Simulation summary

According to BLYP, Mg3Zn2Se2Te3 [R3m] (+3% biaxial strain in the (10-10) plane, other dimensions held) has an energy relative to the unstrained structure of 14.09 meV per atom and an average in-plane stress (tensile positive) of 2.197 GPa. According to DFT (PBEsol), ordered Cs₀.₅Li₀.₅I [P4/nmm] (+1.5% uniaxial strain parallel to [001]) has an energy relative to the unstrained structure of 0.631 meV per atom and a uniaxial stress (+ tensile, − compressive) of 0.330 GPa. According to DFT (PBEsol), AcHgO₆I [P312] (remark: without LO-TO splitting) has an ω_max(Γ) of 685 cm⁻¹. According to hybrid DFT (HSE06), IrRhPt10 [I4/mmm] (at 4.5 GPa) has a V/N of 14.7 A^3/atom. According to DFT (PBEsol), LaTi₂CoIr [Cmcm] has a V/N of 18.2 A^3/atom. At the DFT (r2SCAN) level, ordered Mg₀.₇₅Hg₀.₂₅S [P4̄3m] (+2% isotropic strain within the (110) plane) shows an energy relative to the unstrained structure of 5.602 meV per atom and an average in-plane stress (tensile positive) of 1.920 GPa. At the SCAN level, WSTe [F4̄3m] shows an average DOS within approximately ±0.4 eV of the Fermi level of 0.638 states/eV per atom. According to OFR2, MgRh₂NiC [P4/mmm] (-1.6% isotropic strain within the (110) plane) has a V/N of 12.0 A^3/atom. At the optB86b-vdW level, InAl₂ [I4/mmm] (remark: doubtful) shows a mean carrier speed at the Fermi energy of 11.31 10⁵ m/s. At the DFT (r2SCAN) level, InGaAl₂N₃P [Pm] shows a V/N of 13.9 A^3/atom. According to DFT (r2SCAN), AuSn [Fddd] has a V/N of 22.5 A^3/atom. In the lab, AuSn (P63/mmc) shows a volume of 22.35 Å³/atom (diffraction). At the DFT (LDA) level, Ti₆Ga₂O [P3̄m1] shows a lowest ω_opt(Γ) (< 0 if imaginary) of 42.73 cm⁻¹. According to HSEsol+SOC, ordered GeS₀.₂Se₀.₆Te₀.₂ [R3m] (at p = 3 GPa) has a V/N of 21.2 A^3/atom. According to vdW-DF3-opt2, Zr2InN [P63/mmc] (+2% biaxial strain in the (11-20) plane, other dimensions held) has an average DOS within approximately ±0.2 eV of the Fermi level of 0.437 states/eV per atom. At the DFT (PBEsol) level, RbHI₂ [I4/mcm] shows a second-order elastic constant C13 of 5.94 GPa, a second-order elastic constant C33 of 11.58 GPa, a second-order elastic constant C44 of 4.14 GPa, a Poisson's ratio (Voigt–Reuss–Hill average) of 0.277, a speed of sound (longitudinal, polycrystalline) of 2.077 km s⁻¹ and a transverse acoustic velocity vT in polycrystalline form of 1.153 km s⁻¹. According to DFT (r2SCAN), CoCN₂ [P6₃/mmc] (-1% isotropic strain within the (0001) plane) has a lattice parameter along the a axis of 2.958 Å, a c-axis lattice parameter of 9.189 Å, a density of 4.720 g/cm³, an avg. NN distance rNN of 1.427 Å, a minimum first-shell coordination distance d_min of Co of 2.013 Å and a maximum first-shell bond length around cobalt of 2.013 Å. According to DFT (r2SCAN), SrAu₂P [I4̄m2] has a V/N of 23.0 A^3/atom. According to OFR2, BaLaGa₂O₆ [Fm3̄m] has an average DOS within approximately ±0.2 eV of the Fermi level of 0.953 states/eV per atom. At the DFT (PBEsol) level, HgAl₂Se₂ [C2/m] shows a V/N of 26.7 A^3/atom. At the DFT (PBEsol) level, ordered In₂.₅Ga₀.₅PBi₂ [C2] (with the lattice vectors of In₅GaAs₂Bi₄) (remark: without LO-TO splitting) shows an ω_max(Γ) of 282 cm⁻¹. According to CHGNet 0.3.0 (machine-learned potential), half-Heusler CuMgBi (at p = 3 GPa) (remark: without LO-TO splitting) has an ω_max(Γ) of 150 cm⁻¹. At the DFT (PBEsol) level, TiRu₂P₂ [I4/mmm] shows a lowest ω_opt(Γ) (< 0 if imaginary) of 66.00 cm⁻¹. At the DFT (PBEsol) level, BaSrZnAs₂ [Cmc2₁] shows a hole effective mass (harmonic mean over directions) of 0.232 m_e, a VRH shear modulus G of 26.11 GPa, a Hill-averaged Young's modulus of 65.43 GPa, a Poisson's ratio (Voigt–Reuss–Hill average) of 0.253 and a speed of sound (longitudinal, polycrystalline) of 3.875 km s⁻¹. According to hybrid DFT (HSE06), AlB₂ [P6/mmm] has an average DOS within approximately ±0.4 eV of the Fermi level of 0.110 states/eV per atom.